formula; space group; case; measured; functional; remark; result
tetragonal Pt2PdCoGe2Si2; I4mm, #107; +1.5% biaxial (001) strain at constant perpendicular cell length; -; LAK; -; density of states within about 0.2 eV of the Fermi energy 0.194 states/eV per atom
Mg5ZnO6; P2/m; +0.75% shear strain between [001] and [100]; -; GGA-PBE; without LO-TO splitting; highest Γ-point phonon frequency 614 cm-1
NaCu7O4; C2/m; -; -; r²SCAN; -; me* 1.37 m0
GaInSe2; -; atomically thin sheet; -; PBE+D3(BJ); -; theoretical E_gap 1.57 eV
tetragonal AlCuNiRh; P4mm, #99; -; -; GGA-PBEsol; -; "density of states within about 0.2 eV of the Fermi energy 0.728 states/eV per atom; average Fermi velocity 2.921 10⁵ m/s"
rhombohedral ZnMg3O4; R-3m, #166; uniaxial strain ∥ [0001]: +1%; -; GGA-PBEsol; -; theoretical smallest valence-to-conduction band gap at the same k-point 3.208 eV
cubic perovskite SnRbI3; -; -; -; PBE+SOC; -; "longitudinal wave velocity of the polycrystalline aggregate 2.457 km/s; speed of sound (shear waves, polycrystal) 1.304 km/s; elastic-constant Debye temperature TD 118.1 K"
InGa3Se4; P3m1; -; -; PBE+D3(BJ); -; "unit-cell parameter a 3.837 Å; lattice constant c 16.09 Å; volumetric mass density 5.178 g cm⁻³; nearest-neighbor distance averaged over all atoms 2.517 Å"
rhombohedral Ga2PAs; R3m, #160; -; -; PW91; doubtful: it includes the strain energy of another functional's geometry; formation enthalpy -0.37 eV atom⁻¹
orthorhombic PtRhO4; Cmmm, #65; uniaxial strain ∥ [010]: +0.75%; -; LDA; doubtful: the average over energy may be far from the value at the Fermi level itself, and can even change the other way; density of states within about 0.2 eV of the Fermi energy 0.667 states/eV per atom
orthorhombic Sn2Ga3Au3; Pmm2, #25; -; -; revTPSS; -; density of states within about 0.2 eV of the Fermi energy 0.472 states/eV per atom
MoSe2; -; sheet, -1% biaxial strain in its plane; -; r²SCAN; without LO-TO splitting; highest Γ-point phonon frequency 356 cm-1
rhombohedral Mn8NaO13; R-3, #148; -; -; PBE+U; -; net magnetic moment μ 1.41 μB/atom
rutile MnO2; -; (001) in-plane biaxial strain of -2.4%; unstrained MnO2 (P42/mnm): ordered moment 2.34 μB (for Mn); HSE; doubtful: differences from other cells or methods may come from unequal k-meshes, smearings or other settings; maximum atom-resolved spin moment 2.484 μ_B
trigonal AlTaZrC; P3m1, #156; -; -; optB88-vdW; -; theoretical E_gap 0.00 eV
trigonal Zn3S2Se; P3m1, #156; (11-20) in-plane biaxial strain of -2.4%; -; GGA-PBE; -; "hole effective mass (harmonic mean over directions) 0.336 m0; strain-induced change in total energy 10.24 meV/atom; average in-plane normal stress (+ tensile, − compressive) -3.114 GPa"
LiCuO; I4/mmm; -; formation enthalpy -391.1 kJ/mol, or -1.351 eV/atom (powder, 298 K, HCl solution calorimetry at room temperature); GGA-PBEsol; -; formation enthalpy -1.20 eV atom⁻¹
Y6ScInN8; P2/m; -; -; GGA-PBE; -; theoretical smallest valence-to-conduction band gap at the same k-point 0.527 eV
trigonal Ge3Si2C; P3m1, #156; -; -; MACE-MPA-0 (machine-learned potential); without LO-TO splitting; highest Γ-point phonon frequency 504 cm-1
rhombohedral NbNaN2; R-3m, #166; uniaxial strain ∥ [1-100]: +1%; -; GGA-PBE; -; average volume per atom 12.2 Å³ per atom
orthorhombic GaCuSTe; I212121, #24; -; -; GGA-PBEsol; doubtful: it includes the strain energy of another functional's geometry; formation enthalpy -0.37 eV atom⁻¹
tetragonal VInO4; I41/a, #88; fixed YVO4 cell; -; GGA-PBEsol; -; static relative permittivity 26.7
orthorhombic K4Cl3Br; Pmmm, #47; (010) in-plane biaxial strain of +2.4%; -; LDA; -; me* 0.36 m0
cubic CaF2; -; -; highest zone-centre phonon 323 cm⁻¹ (fluorite, single crystal, 300 K, Raman spectroscopy); revPBE; without LO-TO splitting; highest Γ-point phonon frequency 292 cm-1
4H-SiC; P63mc, #186; uniaxial ε_[11-20] = +2%, ε⊥ = 0; unstrained SiC (3C, F-43m): smallest direct gap 6.0 eV (298 K); HSE03; -; theoretical smallest valence-to-conduction band gap at the same k-point 4.147 eV
tetragonal TaLaO4; P4/mmm, #123; fixed LuTaO4 cell; -; HSE; -; theoretical smallest valence-to-conduction band gap at the same k-point 2.990 eV
monoclinic BiNbO5; Cc, #9; -; -; optB88-vdW; -; hole effective mass (harmonic mean over directions) 2.337 m0
hexagonal Hf2S; P63/mmc, #194; (11-20) in-plane biaxial strain of +1.5%; -; GGA-PBE; -; "density of states within about 0.2 eV of the Fermi energy 0.445 states/eV per atom; strain-induced change in total energy 6.819 meV/atom; average in-plane normal stress (+ tensile, − compressive) 3.782 GPa"
orthorhombic NbZr2TiSi4; Pmm2, #25; -; -; GGA-PBE; -; density of states within about 0.2 eV of the Fermi energy 0.533 states/eV per atom
tetragonal Au2Sc; I4/mmm, #139; -; -; PW91; -; average volume per atom 18.4 Å³ per atom
rhombohedral AlY2ScO6; R3, #146; fixed ScIn2AlO6 cell; -; GGA-PBEsol; -; "nearest-neighbor distance averaged over all atoms 1.973 Å; mean Y-site bond distance (CN = 6) 2.234 Å"
TiSeTe; -; atomically thin sheet; -; GGA-PBEsol; -; average in-plane Young's modulus of the sheet 23.02 N/m